NiTe$_6$O$_{13}$ (R$\bar{3}$) by r²SCAN+U -> electron band mass 5.20 m0
Y$_4$SbAsTe$_2$ (P2/m) by r²SCAN+rVV10 -> interband part of Im ε(ω) at a photon energy of 3 eV 7.4, interband part of Im ε(ω) at a photon energy of 5 eV 9.8
C$_5$H$_{11}$NO$_2$ (P2$_1$/c) by r²SCAN+rVV10 -> volume per atom 8 Å3/atom [observed: volume = 8.79 Å³/atom (100 K, diffraction)]
MgNiZn$_4$ (Pmma) by r²SCAN -> N_3d(E$_F$) of Ni in states/(eV·Ni atom) 0.55, N_3d(E$_F$) of Zn in states/(eV·Zn atom) 0.007